DFT results

compound; symmetry; system; method; remark; result; experimental value
MgS; R3m, rhombohedral; -; revTPSS; -; calculated energy band gap 3.6 eV; -
Au₄AgZr; F4̄3m, cubic; -; MACE-MPA-0 (machine-learned potential); -; formation energy -0.1 eV per atom; -
TiNi4Au; F-43m; -; r²SCAN; -; "ρ 10.86 g cm⁻³; average nearest-neighbor distance ⟨d_NN⟩ 2.484 Å; lattice constant a 6.644 Å; mean Ti-site bond distance (CN = 16) 2.785 Å"; -
In₆Zn₃HfLa₂; C2/m, monoclinic; -; r²SCAN; -; "average nearest-neighbor distance around Hf (CN = 12) 3.122 Å; average nearest-neighbor distance around La (CN = 12) 3.255 Å"; -
SnSSe; P6₃mc, hexagonal; -; HSE06+D3(BJ); -; calculated energy band gap 1.4 eV; SnSSe (alloy, P-3m1): band gap = 1.59 eV (nanostructure, diffuse reflectance)
SrCaAgAs; F-43m; -; PET-OMAD-S (machine-learned potential); -; "Voigt–Reuss–Hill shear modulus 25.70 GPa; Young's modulus (Voigt–Reuss–Hill average) 64.19 GPa; elastic constant C11 89.35 GPa; elastic constant C12 19.21 GPa; elastic constant C44 20.84 GPa; Voigt-Reuss-Hill Poisson ratio ν_VRH 0.249"; -
CsKS; P6₃/mmc, hexagonal; -; r²SCAN; doubtful; harmonic average of the effective mass of holes over crystal directions 1.281 m₀; -
L12 Co₃Ta; -; ε_biax = +1.6% in the (111) plane; mBEEF; -; mean atomic volume 12 Å^3/atom; unstrained Co3Ta (Pm-3m): volume = 12.36 Å³/atom (diffraction)
BiZnNa; P6₃mc, hexagonal; constrained to the NaZnSb lattice; GGA-PBEsol; -; "average nearest-neighbor distance ⟨d_NN⟩ 2.813 Å; mean Bi-site bond distance (CN = 10) 3.047 Å"; -
Al₃B₄N₇; R3m, rhombohedral; -; PBEsol+D3(BJ); -; harmonic average of the effective mass of holes over crystal directions 0.904 m₀; -
LiSc2TaO6; R3; +2.25% biaxial strain in the (0001) plane, other dimensions held; r²SCAN; without LO-TO splitting; highest Γ-point phonon frequency 728 cm^-1; -
CuGa4AlTe8; P-42m; -; r²SCAN+rVV10+SOC; -; harmonic average of the effective mass of holes over crystal directions 0.193 m₀; -
LaLuSbTe; R3m; -; MACE-MPA-0 (machine-learned potential); -; min. optical phonon freq. at Γ (imag. as negative) 85.12 cm^-1; -
Pt₈B₃C; P4/mmm, tetragonal; -; GGA-PBEsol; without LO-TO splitting; highest Γ-point phonon frequency 494 cm^-1; -
BeMg₃P₂O; P4/mmm, tetragonal; -; WC; -; calculated energy band gap 0.0 eV; -
InAg₅; P6̄2m, hexagonal; -; GGA-PBEsol; -; min. optical phonon freq. at Γ (imag. as negative) 71.11 cm^-1; -